First-principles data

[GGA-PBE] cubic cobalt diselenide [#205]: atomic volume = 16.5 Å³ per atom [expt.: volume = 16.76 Å³/atom (diffraction)]
[LDA (VWN)+SOC] MgAg₂Sc [#225]: density of states within about 0.2 eV of the Fermi energy = 0.685 states/eV per atom, average vF = 4.938 10⁵ m/s
[GGA-PBEsol] KO3Cl phase II [R3m]: atomic volume = 16.3 Å³ per atom [expt.: KO3Cl (P21/m): volume = 17.05 Å³/atom (diffraction)]
[GGA-PBEsol] Cd2SnSSe2 [I4mm] (remark: without LO-TO splitting): highest-frequency Γ mode without LO–TO splitting = 216 1/cm